Within HSE, tetragonal SrLa2S3F2 (P4/nmm) is found to have a calculated band gap Eg of 2.43 eV.

trigonal EuZn2P2 (P-3m1) was studied in r²SCAN, where its crystal elongation from the Wulff construction equals 1, its flatness of the minimum-surface-energy crystal shape equals 1.01, its Wulff area ratio A_{hkl}/A_total for the dominant form equals 84 %, its average surface energy γ_avg of the Wulff particle equals 0.57 J m⁻², its formation energy at a particle size of 5 nm equals -0.765 eV per atom and its sphericity Ψ of the equilibrium particle shape equals 0.84.

Within r²SCAN, the (111) surface of YNiBC (P4/nmm) (no spin) is found to have a specific surface energy of 1.58 J m⁻².

ZnTe doped to 10^18.3 cm⁻³ with arsenic, grown at 1000 °C in 10^−1 bar of hydrogen with the anion chemical potential a fraction 0.3 of the way from the anion-poor to the anion-rich limit, and subsequently annealed at 500 °C was studied in VASP (PBEsol), where its log₁₀(p/cm⁻³) equals 18.71, its EA − EV equals 0.0447 eV, its log₁₀ solid solubility (cm⁻³) equals 20.43 and its μ − μ_sat equals -0.982 eV.

ThPd2 (I4/mmm) was studied in r²SCAN, where its heat of formation equals -0.91 eV per atom.

rhombohedral LuU2Zr2C5 (R-3m) was studied in r²SCAN, where its heat of formation equals -0.64 eV per atom.

Within r²SCAN, triclinic Na2Ba2UO2S4 (P-1) is found to have a mean atomic volume of 23.4 Å³ per atom. Measurements on it find a volume of 22.92 Å³/atom (100 K, diffraction).

Within r2SCAN+rVV10, the orthorhombic BaCuN(100) surface (Cmcm) is found to have a workfunction of 2.50 eV.